DFT results

We ran DFT (LDA) on CdMgSSe (R3m, rhombohedral) and found that its volume per atom is 24.4 Å3/atom.

When MgO is calculated with DFT-r2SCAN, the volume per atom is 9.2 Å3/atom. When MgO (Fm-3m) is measured, the volume is 9.34 Å³/atom (diffraction).

When NiCu2Al (F-43m) (at 1.5 GPa) is calculated with DFT-PBEsol, the DOS near E<sub>F</sub> (about ±0.2 eV) is 0.393 states/eV per atom and the mean Fermi speed is 8.207 10⁵ m/s.

We ran GFN1-xTB (tight binding) on ordered Sn<sub>0.5</sub>Ge<sub>0.5</sub> (I-4m2, tetragonal) ((001) biaxial strain, ε = +0.8%) and found that its strain energy per atom is 0.875 meV/atom and its average in-plane stress (tensile positive) is 0.542 GPa.

We ran optB86b-vdW on BaCaTi2O6 (P4/mmm) and found that its electron band mass is 0.58 m_e.

We ran DFT-PBEsol on TlSbO<sub>3</sub> (R-3, rhombohedral) and found that its theoretical band gap is 2.39 eV.

When ZrTaSi<sub>2</sub> (R-3m, rhombohedral) ((0001) biaxial strain, ε = +2%) is calculated with WC, the volume per atom is 18.0 Å3/atom.

We ran DFT-PBEsol on MoW<sub>2</sub>O<sub>9</sub> (Cmmm, orthorhombic) ((001) biaxial strain, ε = +1.6%) (remark: doubtful: the gap is so narrow that the bands may be inverted) and found that its electron band mass is 0.23 m_e.

We ran DFT-PBE on ScLaO<sub>3</sub> (P2/m, monoclinic) and found that its reciprocal of the direction-averaged inverse hole effective mass is 1.534 m_e.

We ran PET-OMat-S (machine-learned potential) on GaIn<sub>2</sub>PAs<sub>2</sub> (Cm, monoclinic) and found that its volume per atom is 26.5 Å3/atom.

When InSc<sub>2</sub>Y<sub>2</sub>N<sub>5</sub> (C2/m, monoclinic) is calculated with PET-OMAD-S (machine-learned potential), the E<sub>form</sub> is -1.52 eV/atom.

We ran GFN1-xTB (tight binding) on SnSi3C4 (P-43m) and found that its Voigt-Reuss-Hill Poisson ratio ν<sub>VRH</sub> is 0.248, its empirical Vickers hardness estimate is 17.54 GPa, its v<sub>L</sub> (polycrystal) is 8.818 km s⁻¹, its speed of sound (shear waves, polycrystal) is 5.107 km s⁻¹ and its Debye temperature from elastic wave velocities is 743.4 K.